First-principles data

Within r2SCAN+D3(BJ), NbW3S5Se3 [P3m1] is found to have a density of states within about 0.4 eV of the Fermi level of 0.200 states/eV per atom.

Within DFT (LDA), the (11-20) surface of InSnSb [P3m1] (8.6 Å film) (remark: doubtful) is found to have a density of states within about 0.2 eV of the Fermi level of 0.338 states/eV per atom.

Within LAK, Sb substituting for Pd in PdNiGe [P4/nmm] (1 in 8) is found to have a density of states within about 0.4 eV of the Fermi level of 0.380 states/eV per atom.

Within DFT-r2SCAN, Ti substituting for Zr (site 4 of 4) in Zr4VCN4 [Cm] (1 in 12) is found to have a substitution energy of 0.27 eV.

Zn_In in Ca5Cu2In [Fmmm, no. 69] (site fraction 1/4) was studied in DFT-HSE06, where its density of states within about 0.4 eV of the Fermi level equals 0.524 states/eV per atom.

As2La3P [Immm, no. 71] was studied in DFT-r2SCAN, where its formation energy equals -1.85 eV per atom.

The (100) surface of MoIr2 [Pnma] (9.5 Å film) was studied in MACE-MPA-0 (machine-learned potential), where its surface energy equals 2.84 J/m².

Within DFT-r2SCAN, a neutral As interstitial in BaSr8As6 [R-3] (30-atom cell, from the pure elements) (remark: doubtful: it includes the strain energy of another functional's geometry) is found to have a formation energy of 0.79 eV.

Within DFT (LDA), a neutral S vacancy (site 2 of 3) in Pt2S3Se [Pm] (24-atom cell, from the pure elements) (remark: doubtful: it includes the strain energy of another functional's geometry) is found to have a formation energy of 2.72 eV.

Within DFT-HSE06, a La6S2SeTe3(010) slab [C2/m, no. 12] (19.3 Å slab) (remark: doubtful: it includes the strain energy of another functional's geometry) is found to have a surface energy of 0.92 J/m².

Within DFT-HSE06, neutral V_Mn in MnO7Si2Sr2 melilite (48-atom host supercell, chemical potentials taken from the elemental phases) is found to have a formation energy of 5.73 eV.

Within HSE06+D3(BJ), ZrNbSn2S8 [Pm] is found to have a density of states within about 0.4 eV of the Fermi level of 0.183 states/eV per atom.

The (001) surface of CoNi2 [I41/amd] (20.7 Å film) was studied in DFT-r2SCAN, where its mean distance to the nearest neighbour equals 2.427 Å, its distance between the film's outermost nuclei equals 18.88 Å and its shortest distance between two atoms equals 2.409 Å.

Within DFT-r2SCAN, neutral V_Se (site 2 of 2) in HgS6Se2Zn7 [P3m1, no. 156] (supercell size: 48 atoms) is found to have a mean outward shift of the defect site's first shell of neighbours of -0.324 Å and a largest shift of a host atom of 0.492 Å.

Experiment gives Br4NbOTl (C2) a = 13.049, b = 4.027, c = 7.706 Å (crystal structure determination, on the paper's own axes). Within rev-vdW-DF2, Br4NbOTl [C2, no. 5] is found to have a lattice constant a of 13.11 Å, a lattice constant b of 3.963 Å, a lattice constant c of 7.694 Å, a density of 5.519 g/cm³, a mean distance to the nearest neighbour of 2.454 Å and a mean distance from Nb to its nearest neighbour of 1.792 Å.

Within DFT-PBEsol, a neutral Al-on-C antisite in Al2C [P63/mmc] (54-atom cell, C-rich) is found to have a formation energy of 5.53 eV.

CCoLa2Mg [P4/mmm, no. 123] was studied in DFT (LDA), where its density of states within about 0.4 eV of the Fermi level equals 0.668 states/eV per atom.

Cd3S2Te [C2/c, no. 15] was studied in DFT-r2SCAN, where its formation energy equals -0.57 eV per atom.

Within DFT-PBEsol, AgZnAsO4 [I-4] (remark: doubtful) is found to have a hole mass (harmonic mean over directions) of 2.186 m_e.

Co_Ni in Ca4NiO6 [R-3c, no. 167] (site fraction 1/4) was studied in DFT-r2SCAN (remark: doubtful: the run may have ended in a false, metastable or unconverged electronic or spin state), where its substitution energy equals -0.18 eV.

Within DFT-r2SCAN, AgAlLaY [P4mm, no. 99] is found to have a lattice constant a of 3.622 Å and a lattice constant c of 7.803 Å.

Ir_Ru in Al2La5Ru3 [I2_13, no. 199] (site fraction 1/12) was studied in DFT-PBEsol, where its substitution energy equals -0.87 eV.

Neutral As_Zn in As3HfLaZn [P2_1/m, no. 11] (supercell size: 24 atoms) was studied in DFT-r2SCAN, where its density of states within about 0.4 eV of the Fermi level equals 0.205 states/eV per atom.

Within r2SCAN+SOC, neutral Au_Y in Al3AuSi2Y3 [P31m, no. 157] (supercell size: 54 atoms) is found to have a density of states within about 0.4 eV of the Fermi level of 0.422 states/eV per atom.

Within HSE06+D3(BJ), Sb_Sn (next to 4 S and 2 Se) in HfS2Se2Sn [C2/m, no. 12] (site fraction 1/4) (remark: doubtful: the cell isn't fully relaxed) is found to have a theoretical gap between filled and empty levels of 0.000 eV, a net spin moment of the cell of 0.500 μB and a largest spin moment on one atom of 0.100 μB.

The (110) surface of Au3Sn2Sb2 [C2/m] (4.0 Å film) was studied in SevenNet-0 (machine-learned potential), where its surface energy equals 0.23 J/m².

Within DFT-PBEsol, LaN3NbZr [P2_1/m, no. 11] (remark: without LO-TO splitting) is found to have a highest zone-center phonon of 606 cm⁻¹.

Within DFT-r2SCAN, a neutral Te vacancy in SrLaAgS2Te [Cmcm] (36-atom cell, from the pure elements) is found to have a formation energy of 2.41 eV.

Within DFT (LDA), the (100) surface of ZrTaSi [P4/nmm] (9.5 Å film) is found to have a work function of 4.23 eV.

Within DFT-PBEsol, the (11-20) surface of SrBiO3 [R-3] (9.1 Å film) is found to have a surface energy of 0.59 J/m².

A neutral In-on-Pt antisite in BaPt4In [F-43m] (24-atom cell, from the pure elements) was studied in rev-vdW-DF2, where its formation energy equals 0.32 eV.

Within DFT-r2SCAN, neutral V_Ga in GaNiY [Pnma, no. 62] (24-atom host supercell, chemical potentials taken from the elemental phases) is found to have a formation energy of 2.38 eV.